Calculated properties

crystal; symmetry; system; theory; remark; result; observed
In2Al2NP3; P3m1; (11-20) surface, 7.7 Å film; HSE12s; -; ionization potential 5.87 eV; -
ordered Cd0.75Hg0.25Te; Amm2, #38; gallium at the mercury position (GaHg), 1 out of 4; HSE06 hybrid DFT; doubtful: it includes the strain energy of another functional's geometry; substitution energy 0.54 eV; -
Ca3Ni2Zn2Sb4; P-3m1; Cu substituting for Zn, 1 in 6; DFT (PBEsol); -; density of states within about 0.4 eV of the Fermi level 0.548 states/eV per atom; -
monazite-type BiPO4; P21/c; As substituting for P, 1 in 4; PBE0; -; "theoretical widest gap near the Fermi level 5.773 eV; theoretical gap between filled and empty levels 5.773 eV"; undoped BiPO4 (P21/c): band gap 3.87 eV (powder, diffuse reflectance)
Au4Bi4InSb2Sn; Pm, #6; -; DFT (PBEsol); -; volume 26.6 Å³/atom; -
Mg-Rh-Ni compound Mg4RhNi; I422, #97; (100) face, thickness t = 12.4 Å; r2SCAN meta-GGA; doubtful; density of states within about 0.2 eV of the Fermi level 0.399 states/eV per atom; -
lanthanum yttrium scandium oxide LaYSc2O8; Cm, #8; -; DFT (PBEsol); -; formation energy -2.96 eV/atom; -
strontium niobium oxide Sr5Nb4O15; P-3m1, #164; -; HSE06 hybrid DFT; -; formation energy -3.07 eV/atom; -
Na2RaAs2; I4/mmm; Sn substituting for As, 1 in 18; r2SCAN meta-GGA; -; theoretical gap between filled and empty levels 0.000 eV; -
Ta-Fe-Co compound Ta2Fe3Co; P6_3/mmc, #194; (10-10) face, thickness t = 8.1 Å; HSE03; -; "density of states within about 0.2 eV of the Fermi level 0.603 states/eV per atom; spin polarisation near the Fermi level -13.10 %; largest spin moment on one atom 3.329 μB"; -
ordered MgSe0.2Te0.8; I-4m2, #119; -; r2SCAN meta-GGA; -; electron effective mass 0.24 m_e; -
GeHfNb3Si2V2; Amm2, #38; -; r2SCAN meta-GGA; -; formation energy -0.54 eV/atom; -